First-principles data

- Hf2ZrSiO8 (P-42m): DFT-HSE06 calculated band gap 5.61 eV
- ordered Hf0.5Ti2.5Si2 (P4/m): PET-OMat-S (machine-learned potential) volume 15.8 Å³ per atom
- CoPtSi (P63/mmc): DFT (LDA) density of states within about 0.2 eV of the Fermi level 0.547 states/eV per atom
- PbCa2CuSi2O8 (P-3m1): MVS density of states within about 0.4 eV of the Fermi level 0.183 states/eV per atom, spin polarisation near the Fermi level -99.99 %, largest spin moment on one atom 0.754 μB
- Pt3CuGe6 (R-3m), uniaxial strain ∥ [0001]: +3%: mBEEF density of states within about 0.2 eV of the Fermi level 0.344 states/eV per atom
- LiGe2P3 (Cm): DFT (LDA) formation energy -0.07 eV per atom
- MoSiC2 (P-4m2), at 7.5 gigapascals: DFT-PBEsol (remark: without LO-TO splitting) highest zone-center phonon 746 cm⁻¹
- δ-GaSe: rVV10 bulk modulus 31 GPa; vs measured: GaSe (P-6m2): bulk modulus = 34 GPa (give or take 2, by compression)